DFT results

When BiSSeTl (C2/m, No. 12) is calculated with SevenNet-l3i5 (machine-learned potential) (remark: without LO-TO splitting), the highest zone-center phonon frequency is 203 cm⁻¹.

We ran HSE06@PBE on magnesium metasilicate (Pnma, No. 62) and found that its calculated band gap is 7.45 eV. Experimentally, MgSiO3 (enstatite, Pbca) has a band gap of 8.8 eV (300 K, normal-incidence specular reflectance).

When a neutral Se vacancy defect (Vac_Se) (site 2 of 2) in epsilon-indium(II) selenide (calculated in a cell of 32 atoms) is calculated with PBE+D3(BJ), the mean outward shift of the defect site's first shell of neighbours is -0.267 Å and the largest shift of a host atom is 0.271 Å.

We ran r2SCAN+rVV10 on Bi₂FeO₆Sc (R3, No. 146) (remark: not the ground state) and found that its largest spin moment on one atom is 3.868 μB.

We ran DFT (r2SCAN) on the (11-20) surface of Ag (R-3m) (7.2 Å film) and found that its mean distance to the nearest neighbour is 2.813 Å, its distance between the film's outermost nuclei is 5.623 Å and its shortest distance between two atoms is 2.800 Å.

When a nanosheet of Ge₂S₃Se₃Sn (P31m, No. 157) (3-layer-thick film) is calculated with DFT (LDA) (remark: doubtful: the gap is so narrow that the bands may be crossed or inverted), the calculated band gap is 0.06 eV.

We ran PET-MAD-S 1.6 (machine-learned potential) on AgNaSc₂Se₂Te₂ (P4/mmm, No. 123) and found that its elastic constant C44 is 24.03 GPa, its highest zone-centre vibration of the computed cell is 264.3 cm⁻¹, its energy of mixing from NaAgSc2Te4 and NaAgSc2Se4 in the P4/mmm structure is 27.06 meV/atom, its Poisson's ratio (Hill average) is 0.287, its longitudinal speed of sound in a polycrystal is 4.482 km/s and its transverse speed of sound in a polycrystal is 2.448 km/s.

We ran DFT-PBE on Pb substituting for Bi (Pb_Bi) (site 3 of 3) in gamma-platinum dibismuthide (16.7% Pb doping) and found that its density of states within about 0.4 eV of the Fermi level is 0.445 states/eV per atom.

We ran DFT-PBE on SnTi2O6 (C2) and found that its volume is 19.8 Å³ per atom.

We ran DFT-PBE on the (001) palladium monosilicide surface (P4/nmm, No. 129) (15.1 Å thick film) and found that its work function is 4.17 eV.

When Cl₆Cs₂GaK (F4̄3m, No. 216) is calculated with PET-OMat-S (machine-learned potential), the formation energy is -1.76 eV per atom.

We ran WC on lanthanum iron oxide (R3̄c, No. 167) (remark: doubtful: it includes the strain energy of another functional's geometry) and found that its formation energy is -2.45 eV per atom. In the lab, LaFeO3 (Pnma) shows a formation enthalpy of -1351 kJ/mol (compiled experimental thermochemistry).

We ran DFT (r2SCAN) on a neutral Al vacancy defect (Vac_Al) (next to 6 Al, 2 Ru, 1 Ta and 3 Ti) in Al₈RuTaTi₂ (Amm2, No. 38) (36-atom supercell, referenced to the pure elements) (remark: doubtful: it includes the strain energy of another functional's geometry) and found that its formation energy is 2.05 eV.

When the (010) ordered In₀.₄Al₀.₆P₀.₂As₀.₈ surface (Imm2, No. 44) (6.2 Å thick film) is calculated with DFT-PBE (remark: doubtful: it includes the strain energy of another functional's geometry), the surface energy is 0.71 J/m².

We ran DFT (r2SCAN) on the (112̄0) GaInNSb surface (P3m1, No. 156) (7.8 Å thick film) and found that its ionization potential is 4.69 eV.

We ran DFT-PBEsol on a neutral Si vacancy in stishovite (SiO2) (P42/mnm) (48-atom cell) (remark: doubtful: the moment doesn't fit the electron count, so bands are partly filled on this k-mesh) and found that its net spin moment of the cell is 2.919 μB and its largest spin moment on one atom is 0.321 μB.

When the (112̄0) ordered Sn₀.₅Ge₀.₅ surface (R3̄m, No. 166) (H-capped slab of thickness 6.4 Å) is calculated with DFT (LDA), the calculated band gap is 0.80 eV.

When a neutral Ta vacancy defect (Vac_Ta) in CoSbTa (F4̄3m, No. 216) (calculated in a cell of 24 atoms) is calculated with DFT-PBE (remark: doubtful), the density of states within about 0.4 eV of the Fermi level is 0.550 states/eV per atom.

When the (0001) Ga₃Ni₂ surface (P3̄m1, No. 164) (9.8 Å thick film) is calculated with SevenNet-0 (machine-learned potential), the surface energy is 1.06 J/m².

We ran DFT (r2SCAN) on AlB₂V₂ (Cmmm, No. 65) and found that its density of states within about 0.4 eV of the Fermi level is 0.429 states/eV per atom, its spin polarisation near the Fermi level is 23.27 % and its largest spin moment on one atom is 1.014 μB.

We ran DFT (LDA) on the (100) CoNiSi₄ surface (C2/m, No. 12) (12.3 Å thick film) and found that its work function is 5.03 eV.

We ran DFT-PBE on the (100) NbPSe surface (Immm, No. 71) (6.9 Å thick film) (remark: doubtful: it includes the strain energy of another functional's geometry) and found that its surface energy is 1.16 J/m².

When the (110) Al₅Co₂ surface (C2/m, No. 12) (10.4 Å thick film) is calculated with DFT (r2SCAN), the work function is 4.39 eV.

We ran DFT-PBEsol on Si substituting for Sb in In3As2Sb (P3m1) (1 in 4) and found that its substitution energy is 0.81 eV.